Computed values

Formula  Symmetry  Case  Functional  Remark  Result  observed
Hf5SSe9  P3m1, trigonal  -  rVV10  -  lowest optical-branch frequency at the BZ center (negative for an imaginary mode) 12.30 cm⁻¹  -
Hg3Cd5S7Se  P3m1, trigonal  -  PET-MAD-S 1.6 (machine-learned potential)  -  lowest optical-branch frequency at the BZ center (negative for an imaginary mode) 14.88 cm⁻¹  -
TaFe3  Pm-3m, cubic  -  MS-B86bl  -  total magnetic moment per atom 0.71 Bohr magnetons per atom  -
Ni3Co  P63/mmc  +2.4% biaxial strain in the (0001) plane  DFT (PBEsol)  -  DOS near EF (about ±0.2 eV) 1.608 states/eV per atom; spin polarization ratio near the Fermi energy -80.20 %; maximum local spin moment 1.761 Bohr magnetons; strain-induced change in total energy 15.47 meV per atom; average in-plane normal stress (+ tensile, − compressive) 9.084 GPa  unstrained Ni3Co (alloy, Fm-3m): ordered moment = 1.9 μB (for Co, neutron diffuse scattering)
TmZnIn  P6_3/mmc, hexagonal  -  optPBE-vdW  -  DOS near EF (about ±0.2 eV) 2.945 states/eV per atom; spin polarization ratio near the Fermi energy -84.40 %; maximum local spin moment 1.275 Bohr magnetons  -
TiCo5Al4  P4/mmm, tetragonal  -  DFT (PBEsol)  -  total magnetic moment per atom 0.04 Bohr magnetons per atom  -
ErNiAs  F-43m, cubic  -  hybrid DFT (HSE06)  doubtful  computed energy gap 0.59 eV  -
C6H8I4Hg2N2  P-1  -  HSE06+D3  -  V/N 18.8 Å^3/atom  -
Nd2Ru2Al  Immm, orthorhombic  external pressure of 5 GPa  DFT (PBEsol)  -  DOS near EF (about ±0.2 eV) 2.901 states/eV per atom; spin polarization ratio near the Fermi energy 80.65 %; maximum local spin moment 2.952 Bohr magnetons  -
RbKNaSb  P6_3mc, hexagonal  -  DFT (r2SCAN)  -  median optical excitation energy 3.215 eV  -
Cd3MgSSe3  P3m1, trigonal  -  DFT (r2SCAN)  -  directional harmonic mean hole mass ⟨1/mh*⟩⁻¹ 0.369 mₑ; G_Hill 15.91 GPa; Hill Young's modulus EH 43.41 GPa; C11 75.07 GPa; C12 44.42 GPa  -
PbCdSe2  P3m1, trigonal  external pressure of 4 GPa  hybrid DFT (HSE06)  -  conduction-band effective mass 0.69 mₑ  -